Simulation summary

- Ti2Pd2Au2InAl (space group P-4m2): PET-OMat-S (machine-learned potential) volume 17 Å³ per atom
- CrB-type tungsten monoboride: PBEsol volume 10 Å³ per atom [measured: WB (I41/amd): volume = 10.27 Å³/atom (diffraction)]